DFT results

formula, symmetry, functional, remark, formation enthalpy [eV per atom], measured
hexagonal Pd2Ge, -, revPBE, -, -0.52, -
FeSiO3, "Pbca, No. 61", revPBE+D3, D3 may have made this false; it relaxed far from the starting structure, -2.00, "formation enthalpy = -2390.4 kJ/mol for Fe2Si2O6 (ferrosilite, 298 K)"
RbClO3, "R3m, No. 160", optB88-vdW, -, -0.88, "formation enthalpy = -403 kJ/mol (at 298 K, from a table of recommended values)"
chalcopyrite ZnSnAs2, "I-42d, No. 122", r2SCAN, -, -0.26, formation enthalpy = -58.6 kJ/mol
Zr2InC MAX phase, "P6_3/mmc, No. 194", LDA, -, -0.79, -
UAs2, "P4/nmm, No. 129", "r²SCAN+rVV10, corrected for spin-orbit coupling", -, -0.90, formation enthalpy = -251 kJ/mol (298 K)
Heusler Co2TiSn, Fm-3m, vdW-DF3-opt2, -, -0.39, "formation enthalpy = -154 kJ/mol (powder, 298 K, high-temperature direct synthesis calorimetry)"
RbAg2SbS4, "P3_221, No. 154", r²SCAN+rVV10, -, -0.48, -
CeB4, "P4/mbm, No. 127", revPBE, -, -0.62, -
BiCuOSe, "P4/nmm, No. 129", revPBE, -, -0.56, -
NH6AsO4, "I-42d, No. 122", vdW-DF-cx, -, -0.91, "formation enthalpy = -1064.1 kJ/mol (single crystal, 298.15 K)"
CrP4, "C2/c, No. 15", RPBE, -, -0.24, -
NaSi3BO8, "P-1, No. 2", PBE, -, -2.63, -
LiSrAlF6, "P-31c, No. 163", RPBE, -, -3.47, -
V2AlC MAX phase, "P6_3/mmc, No. 194", optB88-vdW, -, -0.54, "formation enthalpy = -0.488 eV per atom (give or take 0.037, at 298 K, from a reaction's equilibrium temperature)"
Mg10Si3O14(OH)4, "Pnn2, No. 34", revPBE+D3, -, -2.51, "Mg10Si3O14(OH)4 (superhydrous B, Pnnm): formation enthalpy = -9328 kJ/mol (298 K, drop-solution calorimetry)"
rock-salt RbCl, -, HSE06+D3, -, -2.24, formation enthalpy = -2.2547 eV/atom (298 K)
spessartine (Mn3Al2Si3O12), -, r2SCAN, -, -2.80, "formation enthalpy = -5693.6 kJ/mol (spessartine, 298 K)"
anduoite (RuAs2), -, LAK, -, -0.40, -
Cs3Cu2I5, "Pnma, No. 62", r²SCAN+rVV10, -, -1.16, -
Sc5Ga3, "P6_3/mcm, No. 193", PBEsol, -, -0.55, "formation enthalpy = -475.2 kJ/mol, or -0.6156 eV/atom (powder, 298 K, direct synthesis calorimetry)"
orthorhombic perovskite NdScO3, -, r2SCAN, -, -3.79, -
LaRhO3, Pnma, r2SCAN, -, -2.40, -
CdI2-type TiCl2, -, revPBE, -, -1.39, formation enthalpy = -504.6 kJ/mol (298 K)